DFT results

orthorhombic Sr2BN2F(100) [Pnma, No. 62], top layer Sr, then F
functional: r²SCAN
outward displacement of the outermost Sr atoms relative to the slab centre: -0.27 Å

monoclinic YAl7N8(021) [Cm, No. 8], top layer Al4N3, then N and, on the other side, top layer YAl3N4, then N
functional: r²SCAN
average surface energy: 1.73 J m⁻²
energy of filled surface states above the top of the valence band: 0.72 eV
unoccupied surface-state position below the conduction band edge: 1.13 eV
isotropic part of the mean tensile surface stress: -0.3 N/m

orthorhombic ordered InAs0.25P0.75 [Amm2, No. 38]
functional: r²SCAN+rVV10
heat of formation: -0.3 eV per atom

meyerhofferite (CaB3O3(OH)5·H2O), (010) face, top layer H, then O2H, from the bulk band edges
functional: HSE
ionization potential: 8.2 eV

rhombohedral scandium carbodiimide (Sc2(CN2)3) [R-3c, No. 167], (11-20) face, top layer CN4, then 2 C
functional: r²SCAN
energy of filled surface states above the top of the valence band: 1.01 eV
mean in-plane tensile surface stress: 0.4 N/m

rhombohedral SnVO2(10-11) [R-3m, No. 166], top layer a half layer of Sn, then O
functional: r²SCAN
work function Φ: 4.2 eV

monoclinic silver sulphite (Ag2SO3) [P2_1/c, No. 14], (010) face, top layer Ag, then Ag and O
functional: r²SCAN
surface formation energy: 0.5 J m⁻²

cubic ordered GaSb0.125As0.875 [F-43m, No. 216], Mg_Ga, lattice site 16e (0.62, 0.62, 0.62), growth environment where the defect forms most readily
functional: r²SCAN with HSE06 band edges
defect formation energy ΔHD,q (q = 0, EF = EV): 0.80 eV
defect formation energy ΔHD,q (q = -1, EF = EV): 0.83 eV

orthorhombic Ag2SnTeSe2 [Cmc2_1, No. 36], V_Ag
functional: r²SCAN+rVV10 with HSE06 band edges
transition level ε(0/1-) measured from the VBM: 0.07 eV
transition level ε(0/1-) measured down from the CBM: 0.68 eV

double perovskite Sr2CoNbO6(111) [Fm-3m, No. 225], top layer a half layer of Co, then SrO3
functional: r²SCAN+U
energy of filled surface states above the top of the valence band: 0.12 eV
unoccupied surface-state position below the conduction band edge: 0.74 eV
mean in-plane tensile surface stress: -2.2 N/m

In3AlN4 [Cm], Si on Al's site
functional: HSE
transition level ε(1+/0) measured from the VBM: 1.40 eV
transition level ε(1+/0) measured down from the CBM: 0.01 eV

tetragonal Hg3BeS4(102) [I-42m, No. 121], top layer S, then Hg3BeS2, from the bulk band edges
functional: r²SCAN
ionization potential: 6.0 eV

CuAuGa2O4 [P-6m2], self-trapped electron
functional: r²SCAN
remark: no self-trapped carrier was found
energy gain upon self-trapping: 0.00 eV

beta-trisilicon tetranitride [P6_3/m, No. 176], nearest-neighbor O_i–Hf_Si pair
functional: PBE0
transition level ε(0/2-) measured from the VBM: 2.72 eV

triclinic InGeTaS5(102) [P-1, No. 2], top layer GeS2, then S
functional: r²SCAN
surface formation energy: 0.2 J m⁻²

CsAgO [I4/mmm], interstitial O, in the growth that favours it most
functional: r²SCAN+rVV10 with HSE06 band edges
remark: further charges may be stable
defect formation energy with EF halfway between the VBM and CBM: 1.48 eV

ruthenium metal (Ru), dilute W solute
functional: r²SCAN
remark: it replaces Ru
impurity solution energy relative to its pure element: -0.19 eV
solution enthalpy at the solid solubility limit: 0.13 eV
change in volume on solute incorporation: 2.4 Å³ per solute atom
maximum binding energy between the solute and a neighbouring vacancy: 0.04 eV

Tutton salt Cs2Cr(SO4)2·6H2O(010), top layer O, then H
functional: r²SCAN+U
unoccupied surface-state position below the conduction band edge: 0.14 eV
mean in-plane tensile surface stress: 0.4 N/m

CsSnI3 [P4/mbm], (001) surface, ending in half a plane of SnI2 over CsI
functional: r²SCAN+rVV10
mean in-plane tensile surface stress: 0.1 N/m

beta-GeSe2 [P21/c]
functional: r²SCAN+rVV10
heat of formation: -0.3 eV per atom
measured: formation enthalpy = -102 kJ/mol (by combustion calorimetry in fluorine)

N-niobia, V_O×, 4i site at (0.05, 0, 0.65), O-rich conditions
functional: r²SCAN
formation energy before geometry optimization: 6.12 eV
change in net magnetic moment: 0.0 μ_B

monoclinic LaV(PO4)2(101) [C2, No. 5], top layer 4 O, then P
functional: r²SCAN+U
local moment on the vanadium atoms nearest the surface: 1.50 μ_B

LiBeP [P4/nmm], (001) surface, ending in Li over P, from the bulk band edges
functional: r²SCAN
electron affinity (EA): 1.6 eV

hexagonal SrCuSb [P6_3/mmc, No. 194], O_Sb, growth conditions most conducive to defect formation
functional: r²SCAN+rVV10 with HSE06 band edges
defect formation energy ΔHD,q (q = +1, EF = EV): 3.99 eV
defect formation energy ΔHD,q (q = 0, EF = EV): 3.84 eV
defect formation energy ΔHD,q (q = -1, EF = EV): 3.89 eV